When Ge1 O6 Zr2 in C222 is calculated with PBEsol, the density is 2.914 g/cm^3, the average nearest-neighbour interatomic distance is 1.836 Å, the unit-cell edge length a is 6.063 Å, the lattice constant b is 10.10 Å, the lattice constant c is 6.532 Å and the average Zr-site bond length (4 nearest neighbors) is 1.951 Å. When Al1 As1 In2 P2 in Imm2 is calculated with LDA, the density is 4.552 g/cm^3, the average nearest-neighbour interatomic distance is 2.425 Å, the unit-cell edge length a is 4.086 Å, the lattice constant b is 12.19 Å, the lattice constant c is 5.764 Å and the average Al-site bond length (4 nearest neighbors) is 2.402 Å. When Al4 Bi1 Sb3 in P4̄m2 is calculated with PBE, the density is 4.574 g/cm^3, the average nearest-neighbour interatomic distance is 2.713 Å, the unit-cell edge length a is 4.451 Å, the lattice constant c is 12.50 Å and the average Al-site bond length (4 nearest neighbors) is 2.720 Å. We ran PBE+D3(BJ) on Hf1 Nb1 Se4 in P2/m and found that its density is 7.319 g/cm^3, its average nearest-neighbour interatomic distance is 2.617 Å, its unit-cell edge length a is 6.063 Å, its lattice constant b is 3.555 Å, its lattice constant c is 6.182 Å and its lattice angle β of the conventional cell is 90.06 degrees. When Ga5C3N in P63mc is calculated with PBEsol, the density is 6.071 g/cm^3, the average nearest-neighbour interatomic distance is 1.968 Å, the unit-cell edge length a is 3.330 Å, the lattice constant c is 22.71 Å and the mean first-shell distance at the Ga site is 2.005 Å. We ran r2SCAN on zinc-blende tungsten mononitride and found that its density is 13.09 g/cm^3, its average nearest-neighbour interatomic distance is 2.012 Å, its unit-cell edge length a is 4.647 Å and its d_min(W–any atom) is 2.012 Å. As measured, WN (hexagonal, P-6m2) has a density of 15.94 g/cm³. When Ca2 O6 Sn1 Ta1 in P4/mmm is calculated with PBE, the density is 5.746 g/cm^3, the average nearest-neighbour interatomic distance is 2.180 Å, the unit-cell edge length a is 4.089 Å, the lattice constant c is 8.225 Å and the average Ca-site bond length (12 nearest neighbors) is 2.899 Å. We ran r2SCAN on In2GaAlN4 in P-4m2 and found that its density is 6.058 g/cm^3, its average nearest-neighbour interatomic distance is 1.997 Å, its unit-cell edge length a is 3.319 Å, its lattice constant c is 9.516 Å and its average N-site bond length (4 nearest neighbors) is 2.046 Å. When TiMoGeSi3 in Amm2 is calculated with r2SCAN, the density is 5.894 g/cm^3, the average nearest-neighbour interatomic distance is 2.629 Å, the unit-cell edge length a is 4.581 Å, the lattice constant b is 4.598 Å, the lattice constant c is 8.043 Å and the average Ti-site bond length (10 nearest neighbors) is 2.656 Å. When In3 N4 Y1 in C2/m is calculated with PBE, the density is 7.532 g/cm^3, the average nearest-neighbour interatomic distance is 2.332 Å, the unit-cell edge length a is 11.10 Å, the lattice constant b is 3.396 Å, the lattice constant c is 5.812 Å and the lattice angle β of the conventional cell is 99.99 degrees. When Al5 Ga1 Sb6 in P31m is calculated with PBEsol, the density is 4.433 g/cm^3, the average nearest-neighbour interatomic distance is 2.660 Å, the unit-cell edge length a is 7.521 Å, the lattice constant c is 7.152 Å and the average Sb-site bond length (4 nearest neighbors) is 2.667 Å. We ran r2SCAN on Fe1 O6 Ru1 Sb2 in R3 and found that its density is 6.363 g/cm^3, its average nearest-neighbour interatomic distance is 2.001 Å, its unit-cell edge length a is 5.632 Å, its lattice constant c is 14.15 Å and its average Sb-site bond length (6 nearest neighbors) is 2.391 Å. When Bi1 Ge2 Sb3 Se8 in C222 is calculated with PBEsol, the density is 6.223 g/cm^3, the average nearest-neighbour interatomic distance is 2.781 Å, the unit-cell edge length a is 8.023 Å, the lattice constant b is 11.21 Å, the lattice constant c is 8.018 Å and the mean first-shell distance at the Se site is 2.830 Å. We ran PBEsol on Cl2 Mg4 N1 Sb1 in I4̄m2 and found that its density is 3.251 g/cm^3, its average nearest-neighbour interatomic distance is 2.400 Å, its unit-cell edge length a is 5.108 Å, its lattice constant c is 11.90 Å and its average Sb-site bond length (6 nearest neighbors) is 2.758 Å. We ran PBE on ordered Ga₀.₅Al₀.₅As in Cm (Cm atomic arrangement) and found that its density is 4.329 g/cm^3, its average nearest-neighbour interatomic distance is 2.483 Å, its unit-cell edge length a is 21.08 Å, its lattice constant b is 4.061 Å, its lattice constant c is 7.028 Å and its lattice angle β of the conventional cell is 109.4 degrees. When Re1 S2 Se2 W1 in P6̄m2 is calculated with PBE+D3(BJ), the density is 9.022 g/cm^3, the average nearest-neighbour interatomic distance is 2.473 Å, the unit-cell edge length a is 3.153 Å, the lattice constant c is 12.66 Å and the average W-site bond length (6 nearest neighbors) is 2.410 Å. We ran r2SCAN on La2Y2Sc2O9 in P3m1 and found that its density is 5.588 g/cm^3, its average nearest-neighbour interatomic distance is 2.237 Å, its unit-cell edge length a is 3.681 Å, its lattice constant c is 17.46 Å and its average Sc-site bond length (4 nearest neighbors) is 2.130 Å. We ran PBE on ordered Hf₀.₅Zr₀.₅O₂ in C2/m and found that its density is 6.391 g/cm^3, its average nearest-neighbour interatomic distance is 2.076 Å, its unit-cell edge length a is 11.43 Å, its lattice constant b is 4.025 Å, its lattice constant c is 8.051 Å and its lattice angle β of the conventional cell is 110.6 degrees. We ran PBEsol on stannite Cu2ZnGeS4 in I-42m and found that its density is 4.492 g/cm^3, its average nearest-neighbour interatomic distance is 2.266 Å, its unit-cell edge length a is 5.256 Å, its lattice constant c is 10.53 Å and its average Ge-site bond length (4 nearest neighbors) is 2.265 Å. In the lab, it shows a density of 4.354 g/cm³ (stannite, 300 K, X-ray) and a = 5.342, c = 10.513 Å (stannite, 300 K). When Al2Ga3P5 in R3m is calculated with PBEsol, the density is 3.429 g/cm^3, the average nearest-neighbour interatomic distance is 2.358 Å, the unit-cell edge length a is 3.854 Å, the lattice constant c is 47.20 Å and the average Al-site bond length (4 nearest neighbors) is 2.363 Å. When ordered Ge₀.₂₅Sn₀.₇₅O₂ in P3 is calculated with PBEsol, the density is 3.492 g/cm^3, the average nearest-neighbour interatomic distance is 1.853 Å, the unit-cell edge length a is 5.513 Å, the lattice constant c is 10.06 Å and the average Sn-site bond length (4 nearest neighbors) is 1.942 Å. When Re4S5SeTe2 in P3m1 is calculated with rev-vdW-DF2, the density is 8.764 g/cm^3, the average nearest-neighbour interatomic distance is 2.466 Å, the unit-cell edge length a is 3.255 Å, the lattice constant c is 25.59 Å and the average Re-site bond length (6 nearest neighbors) is 2.511 Å. When ordered Ge₀.₅Si₀.₅C in P3m1 is calculated with PBEsol, the density is 4.622 g/cm^3, the average nearest-neighbour interatomic distance is 1.918 Å, the unit-cell edge length a is 3.160 Å, the lattice constant c is 10.36 Å and the average Ge-site bond length (4 nearest neighbors) is 1.961 Å. We ran PBE on MoWN2 in P-6m2 (P-6m2 order with 6% unlike pairs) and found that its density is 12.61 g/cm^3, its average nearest-neighbour interatomic distance is 2.176 Å, its unit-cell edge length a is 2.856 Å and its lattice constant c is 22.96 Å. We ran r2SCAN on double perovskite ScBa₂TaO₆ (P4/mmm-type order, 100% pairs of dissimilar atoms) and found that its density is 7.061 g/cm^3, its average nearest-neighbour interatomic distance is 2.196 Å and its unit-cell edge length a is 8.248 Å. In experiments on ScBa2TaO6 (Fm-3m), a = 8.226 Å (powder, synchrotron X-ray diffraction). We ran PBEsol on 4H-carbon and found that its density is 3.543 g/cm^3, its average nearest-neighbour interatomic distance is 1.537 Å, its unit-cell edge length a is 2.507 Å, its lattice constant c is 8.271 Å and its average C-site bond length (4 nearest neighbors) is 1.541 Å. In the lab, C (hexagonal, P63/mmc) shows a density of 2.27 g/cm³ (293 K). We ran PBEsol on tetragonal rutile vanadium dioxide and found that its density is 4.775 g/cm^3, its average nearest-neighbour interatomic distance is 1.905 Å, its unit-cell edge length a is 4.536 Å, its lattice constant c is 2.804 Å and its average V-site bond length (6 nearest neighbors) is 1.909 Å. In the lab, it shows a density of 4.65 g/cm³ (C4 (rutile type)) and a = 4.549 Å (tetragonal). When Nb1 W1 in R3̄m is calculated with PBEsol, the density is 13.54 g/cm^3, the average nearest-neighbour interatomic distance is 2.785 Å, the unit-cell edge length a is 2.785 Å, the lattice constant c is 15.15 Å and the d_min(W–any atom) is 2.785 Å. We ran PBE on Ce1 In2 O6 Pb1 in R32 and found that its density is 7.743 g/cm^3, its average nearest-neighbour interatomic distance is 2.182 Å, its unit-cell edge length a is 5.926 Å, its lattice constant c is 14.24 Å and its average In-site bond length (6 nearest neighbors) is 2.191 Å. We ran PBEsol on Ir4 Nb3 Si4 W1 in Pm and found that its density is 12.85 g/cm^3, its average nearest-neighbour interatomic distance is 2.465 Å, its unit-cell edge length a is 6.357 Å, its lattice constant b is 3.777 Å, its lattice constant c is 7.231 Å and its lattice angle β of the conventional cell is 90.17 degrees. We ran PBEsol on Ba3O2Se in I4/mmm and found that its density is 5.351 g/cm^3, its average nearest-neighbour interatomic distance is 2.713 Å, its unit-cell edge length a is 4.293 Å, its lattice constant c is 17.61 Å and its average Se-site bond length (6 nearest neighbors) is 3.081 Å. We ran PBE+D3(BJ) on Au1 Bi1 Cl4 in C2/m and found that its density is 5.274 g/cm^3, its average nearest-neighbour interatomic distance is 2.695 Å, its unit-cell edge length a is 11.90 Å, its lattice constant b is 3.998 Å, its lattice constant c is 7.270 Å and its lattice angle β of the conventional cell is 94.22 degrees.